Calculated properties

Calculations on full-Heusler VFe₂Al (+2% (110) biaxial strain, out-of-plane dimension fixed) with PBE yield a frequency of the lowest Γ-point optical mode (negative values denote imaginary frequencies) of 206.6 1/cm.

Calculations on a nanosheet of In₂TeSe (-2% in-plane uniaxial strain perpendicular to the shortest lattice vector) with r2SCAN (remark: doubtful) yield an electron affinity χ of 4.0 eV.

With PW91, we obtain for ilmenite-type MnNiO₃ (R3̄) (uniaxial [11̄00] strain of +1.5%) (remark: not the ground state) a magnetization M of 1.0 μB/atom. When unstrained MnNiO3 (R-3) is measured, the saturation moment per atom is 0.088 μB (298 K, room temperature, not ground state).

Calculations on hexagonal close-packed Sr with LDA yield a D(E) averaged from about 0.2 eV below to about 0.2 eV above EF of 0.952 states/eV per atom and an average electron speed at the Fermi level of 2.199 10⁵ m/s.

Calculations on calcite-type InBO₃ (R3̄c) with LDA yield a bulk modulus K of 178 GPa. Experiment gives it a bulk modulus of 158 GPa (synchrotron powder XRD in a diamond anvil cell at room temperature).

With PBEsol, we obtain for NaLiFe₂F₆ (Amm2) (uniaxial [001] strain of -2%) a maximum site-projected spin moment of 3.418 μB, a strain energy Es of 1.019 meV/atom and an axial stress under uniaxial loading (tensile positive) of -1.502 GPa.

With BLYP+D3, we obtain for MgS (P63mc) a cell volume per atom of 23 A^3/atom. Measurements on MgS (Fm-3m) find a volume of 17.61 Å³/atom (diffraction).

Calculations on δ-HAlO₂ (Pmn2₁) (under an applied pressure of 2.5 GPa) with PET-OMAD-S (machine-learned potential) yield a cell volume per atom of 7 A^3/atom. In the lab, HAlO2 (Pmn21) at ambient pressure shows a volume of 7.05 Å³/atom (diffraction).

With PBE, we obtain for TiWCo4 (F-43m) (+2.25% biaxial strain in the (111) plane, other dimensions held) a D(E) averaged from about 0.2 eV below to about 0.2 eV above EF of 1.658 states/eV per atom, a spin polarization ratio near the Fermi energy of -21.33 %, a maximum site-projected spin moment of 0.666 μB, a strain energy Es of 19.36 meV/atom and a mean in-plane stress (negative in compression) of 11.02 GPa.

With MACE-MPA-0 (machine-learned potential), we obtain for L12 TiPd₃ (at the lattice parameters of TiZn₃) (remark: without LO-TO splitting) a highest optical phonon frequency at Γ of 214 1/cm.

Calculations on MgCdZn₂Te₄ (Pm) with PBEsol yield an electron band mass of 0.10 m_0.

With rVV10, we obtain for Sn₂SSe (Pmn2₁) a cell volume per atom of 27 A^3/atom.

With PBEsol, we obtain for PdCoO₂ delafossite a cell volume per atom of 10 A^3/atom.

With PBE, we obtain for a nanosheet of Mo₂Se₂STe (remark: doubtful) an electron affinity χ of 3.5 eV.

With PBEsol, we obtain for PtFe₃ (P4/mmm) (at the lattice parameters of MnFe₃) a magnetization M of 1.7 μB/atom. In experiments on unstrained PtFe3 (Cu3Au (L1_2) type, ordered, Pm-3m), the saturation moment per atom is 2.2 μB (extrapolated to 0 K, magnetization).

With PBE, we obtain for PtNiCu2Al4 (Pmmm) (-1% biaxial strain in the (001) plane) a D(E) averaged from about 0.2 eV below to about 0.2 eV above EF of 0.249 states/eV per atom, a strain energy Es of 0.748 meV/atom and a mean in-plane stress (negative in compression) of -0.946 GPa.

With PBEsol, we obtain for Ge₃Si₅ (Amm2) ((100) biaxial strain, ε = -1%) a calculated electronic band gap of 0.2 eV.

With PBE, we obtain for Hg₃Sb₂ (Pn3̄m) a D(E) averaged from about 0.2 eV below to about 0.2 eV above EF of 0.437 states/eV per atom.

With r2SCAN, we obtain for LiInAsCl (P6̄m2) (at the lattice parameters of LiInPCl) a D(E) averaged from about 0.2 eV below to about 0.2 eV above EF of 0.703 states/eV per atom and an average electron speed at the Fermi level of 2.493 10⁵ m/s.

With PBEsol, we obtain for Zn₃InGaO₆ (R3m) a hole effective mass mh* harmonically averaged over directions of 0.907 m_0.

With MACE-MPA-0 (machine-learned potential), we obtain for Hf3Ti3AuAl2 (Amm2) (remark: without LO-TO splitting) a highest optical phonon frequency at Γ of 284 1/cm.

With PBEsol, we obtain for Sc6NiTe2 (P-62m) (-0.8% uniaxial strain along [11-20]) a D(E) averaged from about 0.2 eV below to about 0.2 eV above EF of 1.255 states/eV per atom, a strain energy Es of 0.084 meV/atom and an axial stress under uniaxial loading (tensile positive) of -0.473 GPa.

With PBEsol, we obtain for GeTe (P6₃/mmc) a density of 6.337 g cm⁻³, a mean nearest-neighbour distance of 2.975 Å, a lattice constant a of 4.102 Å, a c-axis length of 7.202 Å and a shortest Ge–X distance (X any atom) of 2.975 Å. As measured, GeTe (R3m) has a density of 6.14 g/cm³.

Calculations on Mg₃ZnSe₄ (P4/mmm) with LDA yield a frequency of the lowest Γ-point optical mode (negative values denote imaginary frequencies) of -31.77 1/cm.

With LDA, we obtain for In₂AlGaAsSb₃ (Amm2) (shear strain of +1.8% between the [001] and [010] directions) a calculated electronic band gap of 0.0 eV.

With PBE, we obtain for rhombohedral LaFeO₃ a cell volume per atom of 12 A^3/atom. Experimentally, LaFeO3 (Pnma) has a volume of 12.11 Å³/atom (diffraction).

Calculations on BaCaF₄ (R3̄m) ((0001) biaxial strain, ε = -1%) with PBE yield a strain along the (0001) plane normal of 0.915 %.

With LDA, we obtain for Pb₂ZrTiO₆ (P4/mmm) (remark: doubtful) an electron band mass of 0.73 m_0.

Calculations on ScGe2SbTe5 (P3m1) (+2.25% shear strain between [11-20] and [0001]) with rev-vdW-DF2 yield a calculated electronic band gap of 0.4 eV.

Calculations on NbCo₂Ge (Fm3̄m) (under an applied pressure of 8 GPa) with CHGNet 0.3.0 (machine-learned potential) yield a cell volume per atom of 13 A^3/atom.

With r2SCAN, we obtain for a nanosheet of TiPtSe₂Te₂ (+2% uniaxial strain along the shortest lattice vector) a lattice constant a of 3.820 Å, a b-axis length of 6.245 Å, a mean nearest-neighbour distance of 2.581 Å, a z_max − z_min of the atomic positions of 3.416 Å, a shortest Ti–neighbor distance in the first coordination shell of 2.515 Å and a d_max from Ti to its first coordination shell of 3.337 Å.

With PBE, we obtain for CsRbSnI₆ (F4̄3m) (remark: without LO-TO splitting) a highest optical phonon frequency at Γ of 151 1/cm.